First-principles data

When tetragonal lanthanum niobate is calculated with DFT-r2SCAN, the calculated smallest direct gap is 4.733 eV. Measurements on LaNbO4 (monoclinic fergusonite, C2/c) find a band gap of 4.35 eV (powder, UV-vis diffuse reflectance).
We ran DFT-HSE06 on trigonal Pb₃STe₂ in P3̄m1, #164 and found that its calculated smallest direct gap is 1.087 eV.
When hexagonal Bi₂Si₃O₉ in P6₃/m, #176 (-2.4% uniaxial strain along [1-100]) is calculated with DFT-HSE06, the calculated smallest direct gap is 4.988 eV.
We ran r2SCAN+D3(BJ) on monoclinic C₆H₅N₃OS in P2₁, #4 and found that its calculated smallest direct gap is 2.839 eV.
When SnBi2PbO6 in R3 (on the lattice of FeBi2PbO6) is calculated with GW (G0W0 from r2SCAN), the calculated smallest direct gap is 3.010 eV.
When rhombohedral In₃Ga₃PAs₅ in R3, #146 (+0.5% uniaxial strain along [0001]) is calculated with DFT-HSE06, the calculated smallest direct gap is 0.474 eV.
When rhombohedral Mg₄Zn₃O₇ in R3̄m, #166 is calculated with DFT (LDA), the calculated smallest direct gap is 2.279 eV.
We ran DFT-r2SCAN on orthorhombic Mg₂AlSbN₄ in Pmn2₁, #31 (+1.5% uniaxial strain along [001]) and found that its calculated smallest direct gap is 2.202 eV.
When rhombohedral InAlS₃ in R3c, #161 (+1% biaxial strain in the (0001) plane) is calculated with HSE06@PBE, the calculated smallest direct gap is 2.667 eV.
When tetragonal Pb₃Sn₂Se₅ in I4/mmm, #139 (+1% biaxial strain in the (001) plane, other dimensions held) is calculated with vdW-DF, the calculated smallest direct gap is 0.180 eV.
We ran DD-PBE0 on GeH3BCl5NSi in P21/m (at 1 GPa) and found that its calculated smallest direct gap is 8.087 eV.
When triclinic HgGaBr₄ in P1̄, #2 is calculated with GW (G0W0 from r2SCAN), the calculated smallest direct gap is 4.389 eV.
When orthorhombic TiBr₂Cl in Amm2, #38 (-1% biaxial strain in the (100) plane) is calculated with HSE06+D3, the calculated smallest direct gap is 1.702 eV, the energy relative to the unstrained cell is 0.850 meV/atom and the mean in-plane stress, positive in tension is -0.191 GPa.
When SrMg2As2O8 in P-3 is calculated with DSH, the calculated smallest direct gap is 8.183 eV.
We ran HSE06+D3(BJ) on triclinic C₂H₁₈CdN₂O₁₂S₂ in P1̄, #2 (at 0.5 GPa) and found that its calculated smallest direct gap is 6.650 eV.
We ran DFT-PBEsol on orthorhombic Y₃InS₆ in Cmc2₁, #36 (-2.25% uniaxial strain along [100], other dimensions held) and found that its calculated smallest direct gap is 1.909 eV.
We ran GW (G0W0 from HSE06) on tetragonal KGaTe₂ in I4̄2d, #122 and found that its calculated smallest direct gap is 2.734 eV.
When monoclinic La₂SSe₂ in C2/m, #12 is calculated with DFT-r2SCAN, the calculated smallest direct gap is 2.320 eV.
When trigonal GaYN₂ in P3̄m1, #164 is calculated with DFT (LDA), the calculated smallest direct gap is 2.092 eV.
We ran DFT-r2SCAN on ZnTa2O6 in P42/mnm and found that its calculated smallest direct gap is 3.392 eV. In experiments on ZnTa2O6 (Pbcn), the band gap is 4.36 eV.
When monoclinic InSbS₂ in C2/m, #12 is calculated with SOGGA (remark: doubtful: the gap is so narrow that the bands may be crossed or inverted), the calculated smallest direct gap is 0.556 eV.
When orthorhombic barium metaniobate (BaNb₂O₆) in Pmma, #51 (-0.8% biaxial strain in the (010) plane) is calculated with MS2, the calculated smallest direct gap is 2.619 eV. Experiment gives unstrained BaNb2O6 (C2221) a band gap of 3.84 eV (powder, diffuse reflectance).
When HfTi3Si2C6 in P3m1 (+1.6% uniaxial strain along [11-20]) is calculated with DFT-HSE06, the calculated smallest direct gap is 1.463 eV.
We ran evGW0@r2SCAN on monoclinic gold(III) chloride (AuCl₃) in P2₁/c, #14 (+2.25% biaxial strain in the (001) plane) and found that its calculated smallest direct gap is 3.764 eV and its median energy of the optical transitions is 8.775 eV.
We ran HISS+SOC on orthorhombic ordered K₀.₂Na₀.₈I in Immm, #71 and found that its calculated smallest direct gap is 4.622 eV.
We ran DFT-HSE06 on tetragonal Sn₂ZrPbO₆ in P4mm, #99 (at 2.5 GPa) and found that its calculated smallest direct gap is 3.313 eV.
When monoclinic CsSbH in C2/m, #12 is calculated with DFT-HSE06, the calculated smallest direct gap is 1.142 eV and the hole mass (harmonic mean over directions) is 0.462 m_e.
We ran SCAN on monoclinic TiSnPtTe₆ in Cm, #8 (remark: doubtful: the gap is so narrow that the bands may be crossed or inverted) and found that its calculated smallest direct gap is 0.327 eV.
We ran r2SCANh on scheelite zirconium germanate (+6.75% shear strain between [100] and [001]) and found that its calculated smallest direct gap is 5.600 eV.
When monoclinic SiSSe in P2₁/c, #14 (+1% uniaxial strain along [001]) is calculated with HSE06+D3, the calculated smallest direct gap is 3.949 eV, the median energy of the optical transitions is 7.779 eV, the energy relative to the unstrained cell is 0.358 meV/atom and the uniaxial stress, positive in tension is 0.455 GPa.
When orthorhombic LaTaN₂O in Fmmm, #69 is calculated with DFT-HSE06, the calculated smallest direct gap is 1.659 eV. In experiments on LaTaN2O (alloy, Imma), the band gap is 2.0 eV (optical measurement).
We ran DD-r2SCANH on Cd3ZnSe4 in P-43m and found that its calculated smallest direct gap is 1.853 eV.